DFT results

| crystal | space group | case | measured | method | average volume per atom [Å³/atom] |
|---|---|---|---|---|---|
| AsF5 | #87 | - | AsF5 (P63/mmc): volume = 15.42 Å³/atom (diffraction) | r2SCAN+D3(BJ) | 12.6 |
| GeSi5N8 | I-4 | - | - | GFN1-xTB (tight binding) | 10.6 |
| Sr2CuCoO6 | P4/mmm | - | - | PET-OMat-S (machine-learned potential) | 11.6 |
| Cu2AgCo | #12 | ε_biax = +1% in the (001) plane | - | PBE | 13.4 |
| alpha-K2CO3 | #194 | +3% strain applied along the [0001] axis | unstrained K2CO3 (P21/c): volume = 15.66 Å³/atom (diffraction) | PBE | 17.5 |
| wurtzite CdSe | P63mc | +2.4% biaxial strain in the (0001) plane | unstrained CdSe (P63mc): volume = 28.05 Å³/atom (diffraction) | PBE+D3(BJ) | 29.1 |
| Cd2LiGe | F-43m | at 1.5 GPa | - | PBEsol | 18.4 |
| CrTi4N5 | #71 | - | - | SevenNet-0 (machine-learned potential) | 9.5 |
| Tl2Ga2SSe3 | P3m1 | at 0.5 GPa | - | LDA | 25.2 |
| CaFCl | #129 | ε_biax = -1.5% in the (001) plane | unstrained CaFCl (P4/nmm): volume = 17.23 Å³/atom (diffraction) | PBE | 17.7 |
| Hf2ZrTiN4 | P2/m | -1% biaxial strain in the (100) plane | - | MACE-MPA-0 (machine-learned potential) | 11.3 |
| ReMoW2Se8 | #156 | +1% strain applied along the [1-100] axis | - | PBE+D3(BJ) | 19.7 |
| ordered AlP0.5As0.5 | #160 | ε_biax = -1.5% in the (0001) plane | - | MACE-MPA-0 (machine-learned potential) | 21.5 |
| GaInN2 | P-62m | - | - | r2SCAN+rVV10 | 16.9 |
| purple plague (Al2Au) | #225 | +0.75% strain applied along the [001] axis | unstrained Al2Au (Fm-3m): volume = 18.00 Å³/atom (diffraction) | EAM (force field) | 19.8 |
| Mo2W2Se7Te | #156 | - | - | PET-MAD-S 1.6+D3(BJ) (machine-learned potential) | 21.3 |